First-principles data

Within HSE06, BaLaZn$_2$Ge$_2$ (P$\bar{3}$m1, no. 164) is found to have a near-Fermi-level density of states (DOS, window half-width ≈ 0.2 eV) of 0.438 states/eV per atom, a G$_{VRH}$ of 42.75 GPa, a VRH Young's modulus of 102.5 GPa, an elastic stiffness coefficient c$_{11}$ of 132.4 GPa, an elastic stiffness coefficient c$_{12}$ of 26.18 GPa and an elastic stiffness coefficient c$_{13}$ of 27.19 GPa.

LiAgTe (Cmme, no. 67) was studied in HSE06, where its computed min. direct gap equals 3.130 eV.

Within vdW-DF-cx, HfTiMnNi (P4mm, no. 99) is found to have an atomic volume of 14.1 A^3/atom.

Within HSE06, ordered Cs$_{0.5}$K$_{0.5}$S (Imm2, no. 44) is found to have a ρ of 2.498 g/cc, a mean nearest-neighbour distance of 2.716 Å, a length of lattice vector a of 4.990 Å, a lattice parameter b of 7.190 Å, a lattice parameter c of 8.751 Å and an average distance from the K site to its 6 nearest neighbors of 3.376 Å.

CsGeF3 (R3c) was studied in optB88-vdW, where its m$_e$* equals 0.81 mₑ.

ZrSe2Cl2 (C2/m) was studied in vdW-DF3-opt1, where its hole effective mass m$_h$* harmonically averaged over directions equals 0.928 mₑ.

Within PBEsol, ordered Ge$_{0.125}$Si$_{0.875}$ (Cm, no. 8) is found to have a frequency of the lowest Γ-point optical mode (negative values denote imaginary frequencies) of 90.74 1/cm.

Within HSE06, ScSbS$_3$ (R3c, no. 161) is found to have a computed min. direct gap of 2.372 eV.

Within PBEsol, LaZnGa (Imm2, no. 44) is found to have a v$_L$ (polycrystal) of 4.110 km/s, an aggregate shear-wave velocity V$_S$ of 2.460 km/s and a Debye temperature from elastic constants of 291.0 K.

marcasite-type RuSb$_2$ was studied in r2SCAN+rVV10, where its atomic volume equals 21.3 A^3/atom. Experimentally, RuSb2 (Pnnm) has a volume of 21.05 Å³/atom (diffraction).

Within BEEF-vdW, Na$_2$AgAsSe$_4$ (I$\bar{4}$, no. 82) is found to have a hole effective mass m$_h$* harmonically averaged over directions of 1.643 mₑ.

Within PBEsol, In2Ga2P3Sb (Amm2) is found to have a Debye temperature from elastic constants of 298.5 K.

Gd3ScN (Pm-3m) was studied in r²SCAN, where its magnetic moment per atom equals 4.85 Bohr magnetons per atom.

HfAu3 (I4/mmm) was studied in r²SCAN, where its near-Fermi-level density of states (DOS, window half-width ≈ 0.2 eV) equals 0.442 states/eV per atom, its Fermi velocity averaged over the Fermi surface equals 6.643 10⁵ m/s, its free-carrier plasma energy averaged over all directions equals 5.614 eV, its ħω_p,ab equals 6.006 eV, its c-axis Drude plasma frequency equals 4.733 eV and its ρ$_{0λ}$ averaged over transport directions equals 11.59 10⁻¹⁶ Ω m².

Within non-SCC DFTB (tight binding), 4H-SiC (P6$_3$mc, no. 186) (under +4.5% shear between [0001] and [1$\bar{1}$00]) is found to have an elastic strain energy of 11.07 meV/atom and a shear stress component of 7.440 GPa.

Within r²SCAN, C49 HfGe$_2$ (biaxial ε$_∥$ = -3%, (010) plane) (remark: without LO-TO splitting) is found to have a top zone-centre optical mode of 266 1/cm.

CdPbSeTe (P3m1, no. 156) (at 4.5 GPa) was studied in LDA (remark: doubtful: the gap is so narrow that the bands may be crossed or inverted), where its computed min. direct gap equals 0.299 eV.

CaCdAsH (P63mc) (+1% uniaxial strain along [11-20]) was studied in PBEsol, where its elastic strain energy equals 0.511 meV/atom and its uniaxial stress (tension positive) equals 0.839 GPa.

Within rVV10, In$_3$N$_2$ (R$\bar{3}$m, no. 166) is found to have a B$_0$ of 89 GPa.

Within rev-vdW-DF2, WZ InAs (uniaxially strained by +1.6% along [0001]) is found to have an atomic volume of 29.9 A^3/atom. When unstrained InAs (F-43m) is measured, the volume is 27.79 Å³/atom (diffraction).

Within CAM-B3LYP, ordered PbS$_{0.6}$Se$_{0.4}$ (R$\bar{3}$m, no. 166) (uniaxially strained by -1.5% along [0001]) is found to have a computed min. direct gap of 3.162 eV, an elastic strain energy of 1.172 meV/atom and a uniaxial stress (tension positive) of -0.871 GPa.

YScIn$_2$N$_4$ (Cm, no. 8) was studied in r²SCAN, where its atomic volume equals 12.9 A^3/atom.

Cu$_2$CdSiSTe$_3$ (Cm, no. 8) was studied in LDA, where its computed min. direct gap equals 0.469 eV.

Within r²SCAN, AuPdAgIn (Pmmm, no. 47) is found to have a ΔH$_f$ of -0.30 eV/atom.